First-principles data

formula; space group; case; lab value; theory; remark; result
Cu1 Ga2 Ni1 Pt4; No. 123; -; -; HSEsol; -; density of states N(E) averaged over approximately E_F ± 0.2 eV 0.306 states/eV per atom
La1 Po1; No. 225; -; -; AM05+SOC; -; "density of states N(E) averaged over approximately E_F ± 0.2 eV 0.843 states/eV per atom; average Fermi velocity 5.350 10⁵ m/s"
Cr1 La2 Mg1 O6; No. 148; -; -; revTPSS; -; "density of states N(E) averaged over approximately E_F ± 0.2 eV 0.507 states/eV per atom; spin polarization near the Fermi level 100 %; maximum local spin moment 1.919 Bohr magnetons"
Ir1 Ni1 Si1; No. 129; -; -; DFT (LDA); -; density of states N(E) averaged over approximately E_F ± 0.2 eV 0.758 states/eV per atom
C1 Co1 Pd1 Y2; No. 123; (001) biaxial strain, ε_∥ = +2%, ε_⊥ = 0; -; DFT-HSE06; -; density of states N(E) averaged over approximately E_F ± 0.2 eV 0.339 states/eV per atom
Co2 Mn1 Pt5; No. 65; -; -; DFT-r2SCAN; -; "density of states N(E) averaged over approximately E_F ± 0.2 eV 0.767 states/eV per atom; spin polarization near the Fermi level -19.75 %; maximum local spin moment 3.888 Bohr magnetons"
Cu1 Mo1 Nb2; No. 123; -; -; OFR2; -; "density of states N(E) averaged over approximately E_F ± 0.2 eV 0.819 states/eV per atom; average Fermi velocity 3.403 10⁵ m/s"
Co3 Ge1 Pd1 Si3; No. 146; at 10 gigapascals; -; DFT-r2SCAN; -; density of states N(E) averaged over approximately E_F ± 0.2 eV 0.408 states/eV per atom
Ir1 Pd1 Pt2 Si4; No. 6; (010) biaxial strain, ε_∥ = +2%, ε_⊥ = 0; -; r²SCAN+rVV10; -; density of states N(E) averaged over approximately E_F ± 0.2 eV 0.226 states/eV per atom
Hf2NiSi2; C2/m; +1.2% biaxial strain in the (001) plane; -; DFT-PBEsol; -; "density of states N(E) averaged over approximately E_F ± 0.2 eV 0.531 states/eV per atom; strain energy per atom 3.711 meV/atom; average of the two in-plane principal stresses (tension taken as positive) 3.238 GPa"
L12 PdCu3; No. 221; -1% uniaxial strain parallel to [111]; -; vdW-DF2; -; "density of states N(E) averaged over approximately E_F ± 0.2 eV 0.366 states/eV per atom; average Fermi velocity 7.207 10⁵ m/s; strain energy per atom 0.584 meV/atom; uniaxial stress σ (positive in tension) -1.272 GPa"
LuIn4; P21/m; -; -; DFT-HSE06; -; density of states N(E) averaged over approximately E_F ± 0.2 eV 0.380 states/eV per atom
Mn3Sn; P63/mmc; +2.4% shear strain between [0001] and [1-100]; unstrained Mn3Sn (P63/mmc): ordered moment 3 μB (for Mn, by neutron diffraction); DFT-PBEsol; -; "density of states N(E) averaged over approximately E_F ± 0.2 eV 1.047 states/eV per atom; spin polarization near the Fermi level 23.34 %; maximum local spin moment 1.662 Bohr magnetons; strain energy per atom 1.584 meV/atom; shear stress 1.501 GPa"
Co1 Cu1 Rh1 W1; No. 216; -; -; DFT-r2SCAN; -; "density of states N(E) averaged over approximately E_F ± 0.2 eV 0.614 states/eV per atom; average Fermi velocity 2.507 10⁵ m/s; spin polarization near the Fermi level 69.78 %; maximum local spin moment 1.352 Bohr magnetons"
Ba2 Bi5 In1; No. 107; under uniaxial strain of -3.6% in the [110] direction, other dimensions fixed; -; rev-vdW-DF2; -; density of states N(E) averaged over approximately E_F ± 0.2 eV 0.537 states/eV per atom
Al5 Rh1; No. 164; -; -; MS-PBEl; -; density of states N(E) averaged over approximately E_F ± 0.2 eV 0.456 states/eV per atom
Au1 Cu2 Sn1; No. 123; -; -; LDA (VWN); -; density of states N(E) averaged over approximately E_F ± 0.2 eV 0.305 states/eV per atom
Co1 Ni1 Zn1 Zr1; No. 22; (110) biaxial strain, ε_∥ = +3%, ε_⊥ = 0; -; DFT (LDA); -; "density of states N(E) averaged over approximately E_F ± 0.2 eV 0.680 states/eV per atom; average Fermi velocity 3.198 10⁵ m/s"
La3 N2 Sn1; No. 139; at 2 gigapascals; -; DFT-PBEsol; -; density of states N(E) averaged over approximately E_F ± 0.2 eV 0.579 states/eV per atom
In2 O1; No. 164; -; -; DFT-PBEsol; -; "density of states N(E) averaged over approximately E_F ± 0.2 eV 0.201 states/eV per atom; average Fermi velocity 6.702 10⁵ m/s; elastic stiffness coefficient c11 81.86 GPa; elastic stiffness coefficient c12 28.25 GPa; elastic stiffness coefficient c13 15.72 GPa; elastic stiffness coefficient c33 37.75 GPa"
L10 FePt; -; -; ordered moment 2.8 μB (for Fe, by neutron diffraction, on a bulk sample); OFR2; -; "density of states N(E) averaged over approximately E_F ± 0.2 eV 0.609 states/eV per atom; average Fermi velocity 5.318 10⁵ m/s; spin polarization near the Fermi level -39.22 %; maximum local spin moment 2.965 Bohr magnetons"
I3 Ru1; No. 12; -; -; optB86b-vdW; -; "density of states N(E) averaged over approximately E_F ± 0.2 eV 1.227 states/eV per atom; spin polarization near the Fermi level -18.57 %; maximum local spin moment 0.393 Bohr magnetons"
Li7 Ni2; No. 162; with the lattice vectors of Li7Au2; -; BEEF-vdW; -; density of states N(E) averaged over approximately E_F ± 0.2 eV 0.635 states/eV per atom
Rh3Au; Cmmm; -; -; DFT (LDA); -; "density of states N(E) averaged over approximately E_F ± 0.2 eV 1.625 states/eV per atom; average Fermi velocity 3.209 10⁵ m/s"
In2 N1 Zn1; No. 63; -; -; DFT (LDA); -; density of states N(E) averaged over approximately E_F ± 0.2 eV 0.216 states/eV per atom
Cr1 S4 Ti4; No. 87; -; -; DFT-r2SCAN; -; density of states N(E) averaged over approximately E_F ± 0.2 eV 0.442 states/eV per atom
Fe1 Li1 N1; No. 31; -; -; DFT-PBEsol; -; density of states N(E) averaged over approximately E_F ± 0.2 eV 0.371 states/eV per atom
Hf5 Mg1; No. 189; with the lattice vectors of MgAg5; -; OFR2; -; density of states N(E) averaged over approximately E_F ± 0.2 eV 0.764 states/eV per atom
Al1 Ga6 Mg1; No. 123; at 10 gigapascals; -; HSEsol; doubtful: the k-mesh, or the interpolation on it, may be too coarse; density of states N(E) averaged over approximately E_F ± 0.2 eV 0.281 states/eV per atom
β′-CuZn; -; (111) plane strained biaxially by +1.5%; -; DFT (LDA); -; "density of states N(E) averaged over approximately E_F ± 0.2 eV 0.234 states/eV per atom; average Fermi velocity 13.24 10⁵ m/s; strain energy per atom 5.759 meV/atom; average of the two in-plane principal stresses (tension taken as positive) 5.301 GPa"
Al2 Ir2 Mn1 Ni1 Ti2; No. 115; -; -; DFT (LDA); -; density of states N(E) averaged over approximately E_F ± 0.2 eV 0.439 states/eV per atom
LaZn2In; Pmma; -; -; DFT-r2SCAN; -; "density of states N(E) averaged over approximately E_F ± 0.2 eV 0.353 states/eV per atom; relative total energy (Cmcm phase taken as zero) 35.79 meV/atom"